First-principles data

r2SCAN meta-GGA predicts that monoclinic calcium bismuth zirconium sulfide (CaBi<sub>2</sub>ZrS<sub>6</sub>) in C2/c, No. 15 has a computed band gap of 2.01 eV.

r²SCAN+rVV10 gives rhombohedral copper chromium selenide (Cu<sub>4</sub>CrSe<sub>5</sub>) in R-3m, No. 166 a density of 6.03 g/cm³, an energy above competing phases of 33 meV/atom and a states at Fermi level of 0.44 per eV per atom.

r2SCAN meta-GGA gives tetragonal Ba-Mg-Sn compound BaMg<sub>2</sub>Sn in I4/mmm, No. 139 a magnetic moment of 0.00 μB/atom.

r²SCAN+U predicts that orthorhombic beryllium nickel scandium oxide (BeNiScO<sub>4</sub>) in Pnma, No. 62 has a formation energy of -2.60 eV/atom.

r2SCAN meta-GGA gives Li2CoN in Immm a volume of 11.6 Å³/atom.

the RPA on the volume (on r²SCAN's orbitals) predicts that hexagonal close-packed Ru has a volume by the RPA of 13.64 Å³ per atom. Experimentally, Ru (P63/mmc) has a volume of 13.55 Å³/atom (diffraction).

r²SCAN+U+rVV10 predicts that hexagonal copper iron rhodium oxide (CuFeRh<sub>2</sub>O<sub>5</sub>) in P6<sub>3</sub>/mmc, No. 194 has a shear modulus of 54 GPa and a Young's modulus of 150 GPa.

r2SCAN meta-GGA predicts that trigonal strontium molybdenum oxide (SrMo<sub>2</sub>O<sub>5</sub>) in P3m1, No. 156 has a largest atomic moment of 0.92 μB, a magnetisation of 0.00 T, a size of the spin polarisation at Fermi level of 0.00 % and a lead of parallel spins over the best other order of -58 meV per magnetic atom.